Computed values

orthorhombic La2InSe4Br (Pbam)
functional: DFT-r2SCAN
atomic volume: 26.6 Å³/atom

orthorhombic Fe2CoH (Immm)
functional: DFT-r2SCAN
atomic volume: 9.2 Å³/atom

tetragonal CsPb2IBr4 (I4/mcm)
functional: r²SCAN+rVV10
magnetic moment per atom: 0.00 Bohr magnetons per atom

hexagonal TlB2F7 (P-6m2)
functional: r²SCAN0
magnetic moment per atom: 0.00 Bohr magnetons per atom

hexagonal As2S3 (P63cm)
functional: vdW-DF-cx
calculated E_gap: 1.47 eV
lab value: As2S3 (monoclinic, P21/c): band gap = 2.5 eV

Li2SrZnN2 (R-3m)
functional: DFT-r2SCAN
mass density: 3.87 g/cm³
cohesion energy: 3.18 eV atom⁻¹

triclinic RbFe2V2O8 (P-1)
functional: r²SCAN+U
mass density: 3.81 g/cm³
decomposition energy (negative if stable): 27 meV per atom

orthorhombic ZrV3P2 (Pmn21), no spin
functional: DFT-r2SCAN
heat of formation: -1.01 eV atom⁻¹

hexagonal MoBr3 (P63/mcm)
functional: r²SCAN+U
magnetic moment per atom: 0.00 Bohr magnetons per atom

TlCuZrS3 (Cmcm)
functional: DFT-PBE
magnetic moment per atom: 0.00 Bohr magnetons per atom

Co3ZnSn2 (P6/mmm)
functional: DFT-r2SCAN
mass density: 8.02 g/cm³
decomposition energy (negative if stable): 103 meV per atom
cohesion energy: 3.61 eV atom⁻¹
DOS at the Fermi level: 0.50 per eV per atom

tetragonal KMgN (P4/nmm)
functional: r²SCAN+rVV10
mass density: 2.72 g/cm³
decomposition energy (negative if stable): 168 meV per atom
cohesion energy: 2.92 eV atom⁻¹

tetragonal Hf2CuSb3 (P-4m2)
functional: DFT-r2SCAN
heat of formation: -0.40 eV atom⁻¹

cubic Pb3P2S8 (P213)
functional: DFT-HSE06
calculated E_gap: 3.00 eV
lab value: band gap = 2.4 eV (cubic acentric Pb3P2S8, powder, 300 K, UV-Vis diffuse reflectance)

tetragonal Cs2AuCl (P4/mmm)
functional: r²SCAN+rVV10
atomic volume: 35.5 Å³/atom

triclinic CrSbS8 (P1)
functional: DFT-PBE
calculated smallest direct band-gap energy Eg,dir: 0.61 eV